DFT results

formula, symmetry, case, method, remark, result, experiment
BiSc2Sb, "R-3m, rhombohedral", -, r²SCAN, -, density 6.65 g/cm³; energy above competing phases 9 meV/atom; cohesive energy 4.20 eV/atom; states at Fermi level 0.15 per eV per atom, -
W3Ge, "Pm-3n, cubic", (100) slab, r²SCAN, -, surface energy 2.51 J/m², -
ZnPr2Ge4, "Pnma, orthorhombic", "wavelength: 633, thickness: 10", PBEsol, -, yellowness b* 3; chroma C* 3; share of sunlight that a flat surface absorbs 38 %; transmittance of daylight through a film 10 nm thick 20 %; width of the hyperbolic range of photon energy 0.00 eV; contrast of the reflectance between polarisations at 633 nm 7 points, -
ordered Mg0.25Zn0.75S, "P-43m, cubic", -, r²SCAN+rVV10, -, volume 20.1 Å³ per atom, -
CaCl2-type PtO2, -, -, r²SCAN+U, -, volume 10.7 Å³ per atom, -
wollastonite-type CaGeO3, -, -, Boltzmann equation in r²SCAN, -, "share of the lattice thermal conductivity that is tunnelling between modes at 300 K by the Boltzmann equation in r2SCAN 21.44 %; ratio of the best direction's lattice thermal conductivity to the worst's at 300 K by the Boltzmann equation in r2SCAN 1.37; lattice thermal conductivity in r2SCAN at 300 K in the worst direction 2.30 W/(m K); mean width of the phonons, as a share of their frequency, at 300 K by the Boltzmann equation in r2SCAN 3.94 %; mean lattice thermal conductivity at 300 K by the Boltzmann equation in r2SCAN 2.70 W/(m K)", -
BaSe2, P3121, -, r²SCAN+rVV10, -, magnetic moment 0.00 μB per atom, -
Al2GaMoNb4, "I4/mcm, tetragonal", spin-orbit: if heavy, linear response in r²SCAN, -, electron-phonon coupling λ 0.85, -
GeS2, "P-4m2, tetragonal", -, r²SCAN, -, formation energy -0.36 eV per atom, "GeS2 (P21/c): formation enthalpy = -125 kJ/mol (at 298 K, by fluorine bomb calorimetry)"
cubic K3Sb, -, -, r²SCANh, -, magnetic moment 0.00 μB per atom, -
InCrO3, R-3, -, r²SCAN, -, largest atomic moment 2.44 μB; magnetisation 0.00 T; lead of parallel spins over the best other order -2 meV per magnetic atom, "InCrO3 (Pnma): ordered moment = 2.5 μB (for Cr, 1.5 K, neutron powder diffraction)"
TaFe2O5, "P-1, triclinic", -, r²SCAN+U, -, largest atomic moment 3.83 μB; magnetisation 0.00 T; lead of parallel spins over the best other order -65 meV per magnetic atom, -
CuIn4Se6, P1, -, r²SCAN, -, bulk modulus 26 GPa, -
TiRu6Ga5, Cmmm, -, r²SCAN, -, magnetic moment 0.00 μB per atom, -
RuTlI3, "Pnma, orthorhombic", -, HSE06, -, calculated band gap 1.92 eV, -
LuB3O6, Cc, -, r²SCAN, -, density 4.68 g/cm³; energy above competing phases 71 meV/atom; cohesive energy 6.84 eV/atom, -
AgCuMg2Sb2, "I-4c2, tetragonal", temperature: 300, Boltzmann equation in r²SCAN+rVV10, -, "mean lattice thermal conductivity at 300 K by the Boltzmann equation in r2SCAN 0.93 W/(m K); lattice thermal conductivity in its worst direction at 300 K by the Boltzmann equation in r2SCAN 0.89 W/(m K); ratio of the best direction's lattice thermal conductivity to the worst's at 300 K by the Boltzmann equation in r2SCAN 1.06; mean width of the phonons, as a share of their frequency, in r2SCAN with dispersion forces at 300 K 3.9 %; share of the lattice thermal conductivity that is tunnelling between modes in r2SCAN with dispersion forces at 300 K 23 %", -
La2MgSiO6, R-3, -, PBEsol, -, calculated band gap 4.00 eV, -
B2O3-I, -, -, r²SCAN's bands fitted to HSE06's (with spin-orbit coupling), -, "band gap of the bands used, in HSE06 with spin-orbit coupling 8.45 eV", -
alpha-AlO2H, -, -, G0W0@r²SCAN, -, least direct gap by G0W0 from r2SCAN 9.21 eV; excess of the least direct gap over the band gap by G0W0 from r2SCAN 0.00 eV, -
Ni4Mg2SiO8, "I4/mmm, tetragonal", -, r²SCAN+U, -, formation energy -2.10 eV per atom, -
Re2WCa2O12, "C2/c, monoclinic", (11-1) slab, r²SCAN, -, ionization energy 8.14 eV, -
Ba2OSe, "P3_121, trigonal", -, "r²SCAN+rVV10 with the gap of HSE06, with independent particles", -, film's extinction coefficient k at 193 nm 1.36; film's refractive index n at 193 nm 2.03, -
α-V2O5, "Pmmn, orthorhombic", -, an optimally tuned hybrid (PBE-based), -, "calculated excess of the least direct gap over the band gap, by the optimally tuned hybrid 0.36 eV; tuned share of exact exchange at short range 19.0 %; spread of the Wannier function that it's tuned on 1.07 Å²", -
monoclinic ScOF, "P2_1/c, monoclinic", -, HSE06, -, calculated least direct gap 6.53 eV, -
Pr2O2Te, "I4/mmm, tetragonal", temperature: 300, "Boltzmann equation in PET-OMat, on a structure that the potential relaxed and DFT didn't", -, share of the lattice thermal conductivity that is tunnelling between modes at 300 K by the Boltzmann equation in a learned potential 1.00 %; share of the heat-carrying phonons' scattering that is by four-phonon collisions at 300 K by the Boltzmann equation in a learned potential 12.0 %; free path beyond which half of the heat is carried at 300 K by the Boltzmann equation in a learned potential 25.5 nm; lattice thermal conductivity along a at 300 K by the Boltzmann equation in a learned potential 11.33 W/(m K); lattice thermal conductivity along b at 300 K by the Boltzmann equation in a learned potential 11.33 W/(m K); lattice thermal conductivity along c at 300 K by the Boltzmann equation in a learned potential 3.26 W/(m K), -
ordered Hf0.375Zr0.5Ti0.125O2, "I-4m2, tetragonal", -, "r²SCAN, of the electrons alone, at long wavelengths", -, birefringence 0.001; refractive index 2.260, -
Mg2Fe3GeSi2N8, P1, -, r²SCAN, -, energy above competing phases 70 meV/atom; states at Fermi level 0.36 per eV per atom, -
α-Na3PS4, -, (101) slab, r²SCAN+rVV10, may be polar, surface energy 0.69 J/m², -
hexagonal close-packed Xe, -, -, HSE06, -, calculated band gap 7.40 eV, "Xe (solid, Fm-3m): band gap = 9.32 eV (4.2 K, exciton absorption series limit)"
GaEr2Si, "Pmc2_1, orthorhombic", -, "r²SCAN+rVV10, from the Fermi surface", -, mean plasma frequency 3.30 eV, -
Ba2TiNbO6, Fm-3m, -, r²SCAN+rVV10, -, "spin polarisation of the current, negative for the minority spin 0.00 %; root-mean-square Fermi velocity 5.16 10⁵ m/s; lowest plasma frequency of any direction 3.48 eV; resistivity times mean free path 21.0 10⁻¹⁶ Ω m²; resistivity times mean free path, along the best axis 21.0 10⁻¹⁶ Ω m²; resistivity times mean free path, along the worst axis 21.0 10⁻¹⁶ Ω m²", -